Calculated properties

Compound, Space group, lab value, Theory, Remark, Cell volume per atom [Å^3/atom]
Mn2SiO4 (manganese orthosilicate), I-42m, Mn2SiO4 (Pnma): volume 11.61 Å³/atom (diffraction), LDA, not the ground state, 13.0
Ba2NiO3F, P4/nmm, -, PBE+U, -, 15.9